First-principles data

K6MnO4 (P63mc) was studied in PET-OMat-S (machine-learned potential) (remark: without LO-TO splitting), where its ω_max(Γ) equals 427 cm⁻¹.

Within DFT-PBEsol, Sn3Ag5Ni4 (P3m1) is found to have a lattice constant a of 4.423 Å, a lattice constant c of 11.05 Å, a density ρ of 10.03 g/cm^3 and a mean nearest-neighbor separation of 2.619 Å.

LiNaS2 (P3m1) (+0.5% biaxial strain parallel to (0001)) was studied in PBEsol+D3 (remark: doubtful), where its directional harmonic mean hole mass ⟨1/m_h*⟩⁻¹ equals 1.262 m_e.

SnGe (P6_3mc) was studied in DFT-r2SCAN, where its formation energy from the elements equals 0.04 eV atom⁻¹.

Within DFT-PBEsol, 2H-AlAgO2 (+3% biaxial strain parallel to (0001)) is found to have a lattice constant a of 2.969 Å, a lattice constant c of 12.07 Å, a density ρ of 6.015 g/cm^3, a mean nearest-neighbor separation of 1.985 Å, a d_min(Al–first shell) of 1.952 Å and a maximum distance from Al to its first-shell neighbors of 1.952 Å. Measurements on unstrained AlAgO2 (P63/mmc) find a = 2.896, c = 12.219 Å (structure determination).

Ti2GeSi3 (P2/c) (+1% biaxial strain parallel to (001)) was studied in PET-OMat-S (machine-learned potential), where its atomic volume equals 14.9 Å³/atom.

Within vdW-DF-C09, ZrHfN2 (P-6m2) (uniaxially strained by +2.4% along [0001]) is found to have an atomic volume of 11.9 Å³/atom.

Within PBE+D3, NaBi (P4/mmm) is found to have an atomic volume of 27.7 Å³/atom.

Within GW (G0W0 from PBE), AlYO3 (P3m1) is found to have a calculated bandgap energy of 4.67 eV.

WZrSTe3 (P3m1) was studied in rVV10, where its formation energy from the elements equals -0.42 eV atom⁻¹.

Within DFT-PBEsol, Si4C3Ge (Pm) (+2% biaxial strain parallel to (001)) is found to have an atomic volume of 12.8 Å³/atom.

ZnMgO2 (Cmmm) (+1.6% biaxial strain parallel to (001)) was studied in PBE+D3, where its calculated bandgap energy equals 2.05 eV. When ZnMgO2 (alloy, P63mc) is measured, the band gap is 4.5 eV (film).

Within SevenNet-0 (machine-learned potential), Ni4CaSrAs4 (C2/m) is found to have an atomic volume of 17.2 Å³/atom.

Within PET-OMat-S (machine-learned potential), TiSiC2 (Cm) is found to have an atomic volume of 11.9 Å³/atom.

Within BLYP, In2Pd2AuNi (P3m1) is found to have a formation energy from the elements of -0.24 eV atom⁻¹.

Within rSCAN, BaSe (Fm-3m) (lattice fixed to that of BaTe) is found to have a Voigt–Reuss–Hill shear modulus of 14.61 GPa, a VRH-averaged elastic modulus E of 33.12 GPa, a C11 of 30.48 GPa, a C12 of 7.37 GPa and a C44 of 17.09 GPa.